DFT results

crystal & symmetry & case & theory & result & experimental value \\
\hline
Sc₂NH₂ & P3̄m1 & - & r2SCAN meta-GGA & electron-phonon resistivity at 300 K 25.5 μΩ-cm & - \\
SrZr2N3 & P-3m1 & - & r2SCAN meta-GGA & heat of formation -1.70 eV/atom & - \\
AgNbWO₆ & F4̄3m & temperature: 600 & self-consistent phonons (a learned potential corrected by r2SCAN+U, on DFT's structure as the potential relaxed it when warm) & lowest temperature of dynamical stability (SCPH, r2SCAN+U-corrected MLIP) 570 K; anharmonicity score at 600 K, neglecting zero-point vibrations, from SCPH using a potential corrected to the r2SCAN+U level 0.64 & - \\
Pb₃MgS₄ & P4/mmm & - & r2SCAN meta-GGA & heat of formation -0.84 eV/atom & - \\
ordered Hg₀.₅Cd₀.₂₅Zn₀.₂₅Se₀.₂₅S₀.₇₅ & Pmm2 & - & r2SCAN+rVV10 & heat of formation -0.52 eV/atom & - \\
YMg₂ & I4/mmm & - & r2SCAN meta-GGA & RMS Fermi velocity vF,rms 5.83 10⁵ m/s; plasma frequency ωp along a 5.02 eV; ωp (E ∥ b) 5.02 eV; plasma frequency for light polarized along c 4.48 eV & - \\
BiAsTe₂S & R3m & - & HSE06 with spin-orbit coupling & difference between the minimum direct gap and the fundamental gap (HSE06+SOC) 0.04 eV; valley splitting at the valence band maximum (HSE06) 0.000 meV; Rashba character of the spin texture around the conduction band minimum in HSE06 100 % & - \\
V₆SiC₃ & P2₁/m & - & r2SCAN meta-GGA & shear elastic modulus 123 GPa; E 315 GPa & - \\
Te8S & C2 & - & r2SCAN meta-GGA & shear elastic modulus 10 GPa; E 25 GPa & - \\
ScBe₂ & P6/mmm & - & r2SCAN meta-GGA & cell volume per atom 13.8 Å^3/atom & - \\
Mo2O3 & R-3c & - & r2SCAN+U & incompressibility 196 GPa & - \\
double perovskite Ba₂InTaO₆ & - & - & DD-r2SCANH with spin-orbit coupling & calculated band gap 6.76 eV & - \\
Ni₁₅Ti₄O₂₄ & P3̄m1 & - & r2SCAN+U & shear elastic modulus 81 GPa; E 213 GPa & - \\
CaThV₂O₈ & I4̄ & - & r2SCAN+U & cell volume per atom 12.6 Å^3/atom & - \\
AlTi₄Si₂N₈ & P6₃mc & - & r2SCAN, from the optical spectrum & intraband plasma energy ħω_p 3.67 eV & - \\
Ra₃TeO₆ & P2₁/c & - & r2SCAN meta-GGA & density 8.43 g/cm^3; formation energy with respect to competing phases -143 meV atom⁻¹; cohesive energy of the solid 4.74 eV/atom & - \\
LuCdF₅ & C2/c & - & PBE0 & optical dielectric constant 2.09; min ω_opt(Γ) -30 1/cm; top of the phonon spectrum at Γ with the LO–TO correction applied 578 1/cm & - \\
Al4SiC4 & P63mc & temperature: 300 & Boltzmann equation in PET-MAD, on a structure that the potential relaxed and DFT didn't & mean LTC at 300 K (phonon Boltzmann equation, machine-learned force field) 18.93 W/(m K); lattice thermal conductivity (LTC) along the highest-LTC direction, MLFF-based BTE, 300 K 21.75 W/(m K); lattice thermal conductivity along the least conductive direction at 300 K (BTE, machine-learned potential) 13.31 W/(m K); highest-to-lowest directional ratio of lattice thermal conductivity κl at 300 K obtained by solving the BTE with a machine learning potential (MLP) 1.63; Tr(κL)/3 of the isotope-pure crystal at 300 K from the phonon Boltzmann equation with an ML interatomic potential 19.03 W/(m K); MLIP-BTE average phonon linewidth normalized by frequency at 300 K 1.30 % & - \\
ZnAl₂GeN₄ & Pmn2₁ & temperature: 300 & r2SCAN meta-GGA & lattice thermal conductivity along the most conductive direction at 300 K (BTE, r2SCAN) 76.79 W/(m K); mean κ_lat at 300 K with no phonon–isotope scattering (r2SCAN phonon BTE) 77.14 W/(m K); 4-phonon to total scattering rate ratio for heat-carrying modes (phonon BTE, r2SCAN, 300 K) 2.8 %; phonon mean free path at which the normalized cumulative κL reaches 0.5 (BTE with r2SCAN, T = 300 K) 621.4 nm; r2SCAN phonon thermal conductivity in the a direction at 300 K from Boltzmann transport theory 75.80 W/(m K); lattice thermal conductivity along the b axis at 300 K (BTE, r2SCAN) 64.01 W/(m K) & - \\
Pt2SnSiSe2 & R3 & - & r2SCAN+rVV10 & heat of formation -0.63 eV/atom & - \\
Cs₂TlNiO₃ & P1̄ & - & r2SCAN+U & shear elastic modulus 12 GPa; E 32 GPa & - \\
Sn₂SbTe & R3̄m & - & rev-vdW-DF2 & cell volume per atom 30.4 Å^3/atom & - \\
Rb3Ba2WReSiO12 & P-1 & gap: HSE06, wavelength: 589, thickness: 500 & an independent-particle absorption spectrum (r2SCAN, shifted to HSE06's gap) & calculated energy of the absorption threshold above the fundamental gap 0.23 eV; index of refraction at 589 nm 1.72; birefringence (λ = 589 nm) 0.018 & - \\
antifluorite Li₂Te & Fm3̄m & - & r2SCAN meta-GGA & density 3.40 g/cm^3; formation energy with respect to competing phases -254 meV atom⁻¹; cohesive energy of the solid 3.00 eV/atom & density = 3.39 g/cm³ (fluorite, X-ray), cohesive energy = 2.97 eV per atom (heats of formation) \\
Mg₂GeS₄ & Fd3̄m & - & r2SCAN+rVV10 & shear elastic modulus 42 GPa; E 107 GPa & - \\
MgHfTe₂Br₂ & P3̄m1 & gap: HSE06, wavelength: 193, period: 100, width: 30, height: 150 & Meep, on r2SCAN+D4 & wire-grid polarisation extinction ratio for 193 nm light 34.0 dB; wire grid polarizer transmission (193 nm) 30 % & - \\
VFe₄CoSi₂ & R3m & - & r2SCAN meta-GGA & density 7.30 g/cm^3; cohesive energy of the solid 4.99 eV/atom; density of states at the Fermi level 0.649 per eV per atom & - \\
Au₂Cd₃(011̄1) surface & P3̄m1 & - & r2SCAN+rVV10 & work function 4.17 eV & - \\
LiInTe₂ & Pna2₁ & - & G₀W₀@r2SCAN & lowest direct r2SCAN+G0W0 bandgap 2.78 eV; smallest vertical gap minus band gap by single-shot GW on r2SCAN orbitals 0.00 eV & LiInTe2 (chalcopyrite, I-42d): band gap = 1.46 eV \\
clinopyroxene ZnSiO₃ & - & - & r2SCAN meta-GGA & incompressibility 87 GPa & bulk modulus = 73.9 GPa (single crystal, single-crystal X-ray P-V data to 1.92 GPa) \\
Re₈RuOs & Pm & - & r2SCAN meta-GGA & TDDFT absorption depth at 30.4 nm 34.2 nm; TDDFT absorption depth at 58.4 nm 3.9 nm; 30.4 nm reflectivity calculated with time-dependent DFT 0.36 %; 58.4 nm reflectivity calculated with time-dependent DFT 48.0 % & - \\
Y₉CdTaMo₅O₃₂ & P2 & - & DFT (PBEsol) & net spin moment 0.00 Bohr magnetons per atom & - \\